DFT results

Ta3VN2 in P3m1, #156 by AM05 → DOS near E_F (about ±0.2 eV) 0.448 states/eV per atom
MgCd2WO6 in R3, on the lattice of MgZn2WO6 by hybrid DFT (HSE06) → theoretical band gap 4.14 eV
hexagonal Mn3Ge by HISS (remark: doubtful; without LO-TO splitting) → top zone-centre optical mode 232 cm⁻¹
Ag2O3 in Fdd2, +3% uniaxial strain along [001] by DFT (PBEsol) → lowest zone-centre optic mode frequency (negative when imaginary) 105.5 cm⁻¹
Zn2Cu in P4/nmm, #129, (001) plane strained biaxially by -1.2% by DFT (PBEsol) (remark: without LO-TO splitting) → top zone-centre optical mode 224 cm⁻¹
YVO4 in I4_1/amd, #141 by DFT (LDA) → cell volume per atom 12.8 Å^3/atom [observed: volume = 13.28 Å³/atom (diffraction)]
Rb2SeCl4I2 in I4/m, #87 by MACE-MPA-0 (machine-learned potential) → VRH shear modulus G 2.82 GPa, VRH-averaged elastic modulus E 7.49 GPa, c11 13.91 GPa, c12 4.36 GPa, c13 5.34 GPa, c33 9.26 GPa
LaAuMn2 in R3m, #160 by revTPSS (remark: not the ground state; doubtful: it includes the strain energy of another functional's geometry) → formation energy per atom 0.13 eV atom⁻¹
φ-AgIn2 in I4/mcm, #140, at 1 GPa by DFT (r2SCAN) → cell volume per atom 22.1 Å^3/atom [observed: AgIn2 (I4/mcm) at ambient pressure: volume = 22.17 Å³/atom (diffraction)]
yavapaiite-type SrGeP2O8 in C2/m, #12 by DFT (PBEsol) → theoretical direct gap E_g,dir 4.434 eV
AuCu5Sn2 in Amm2 by MACE-MPA-0 (machine-learned potential) → formation energy per atom 0.00 eV atom⁻¹
LaAuAl in P-62m, #189 by SevenNet-0 (machine-learned potential) → bulk modulus B 74 GPa
BaPb2MgO in P4/mmm, #123 by WC → cell volume per atom 26.8 Å^3/atom
Zr4Si2CN in P-3m1, #164, under biaxial strain of -2.25% in the (0001) plane, other dimensions fixed by DFT (PBEsol) → DOS near E_F (about ±0.2 eV) 0.331 states/eV per atom, energy relative to the unstrained structure 18.97 meV atom⁻¹, direction-averaged in-plane stress σ_ip (positive for tension) -9.219 GPa
Al3AsSb2 in Imm2, #44 by DFT (r2SCAN) → CBM effective mass 0.36 m_e
Sc2HfVO in P4/mmm, #123 by CHGNet 0.3.0 (machine-learned potential) (remark: not the ground state) → bulk modulus B 124 GPa
Hg6SeTe5 in P3m1, #156 by DFT (PBEsol) → lowest zone-centre optic mode frequency (negative when imaginary) 14.99 cm⁻¹, Tr(κ_L)/3 at 300 K 0.926 W m-1 K-1, phonon thermal conductivity perpendicular to the c-axis at 300 K 0.893 W m-1 K-1, average lattice thermal conductivity of the isotopically pure crystal at 300 K 0.927 W m-1 K-1
NaLiV2S4 in P-3m1 by DFT (PBEsol) → cell volume per atom 15.0 Å^3/atom
L10 AuCu in P4/mmm, #123, under uniaxial strain of +1% in the [110] direction by PET-OMat-S (machine-learned potential) (remark: without LO-TO splitting) → top zone-centre optical mode 187 cm⁻¹
Cs2NaAsBr2Cl4 in I4/mmm, #139 by DFT (r2SCAN) → cell volume per atom 31.0 Å^3/atom
Ir3Zn in I4/mmm, #139 by PET-OMat-S (machine-learned potential) → cell volume per atom 14.3 Å^3/atom
Au2ZnGeTe4 in I-42m by DFT (PBEsol) (remark: without LO-TO splitting) → top zone-centre optical mode 204 cm⁻¹
Ca2HgO3 in R-3m, #166 by mTASK → harmonic mean of the directional hole effective masses 1.294 m_e
AgAlS2 in R-3m, #166, under uniaxial strain of -3.6% in the [1-100] direction by hybrid DFT (HSE06) → mean lateral strain ε_lat 0.776 %
chalcopyrite ZnSnP2 in I-42d, -3% uniaxial strain along [110] by DFT (r2SCAN) → energy relative to the unstrained structure 7.657 meV atom⁻¹, uniaxial stress (+ tensile, − compressive) -3.667 GPa
La3NiAg2 in P4/mmm, #123 by DFT (PBEsol) → cell volume per atom 24.5 Å^3/atom
MgTiRhGa in F-43m by PET-OMat-S+D3(BJ) (machine-learned potential) → cell volume per atom 14.6 Å^3/atom
monoclinic HfO2 in P21/c, at 4 GPa by hybrid DFT (HSE06) → theoretical band gap 5.73 eV [observed: HfO2 (monoclinic, P21/c) at ambient pressure: band gap = 6.0 eV (approximate)]
NiAgTe in P4/nmm, #129, using the NiCuTe cell parameters by r2SCAN+rVV10 → DOS near E_F (about ±0.2 eV) 0.392 states/eV per atom
RbAg2H2F in I4/mmm, #139 by hybrid DFT (HSE06) (remark: doubtful) → CBM effective mass 0.53 m_e
NbCoSi2 in P4/nmm, #129 by DFT (r2SCAN) → cell volume per atom 13.6 Å^3/atom
Cs2TaSCl5 in I4mm, #107 by DFT (PBEsol) → formation energy per atom -1.70 eV atom⁻¹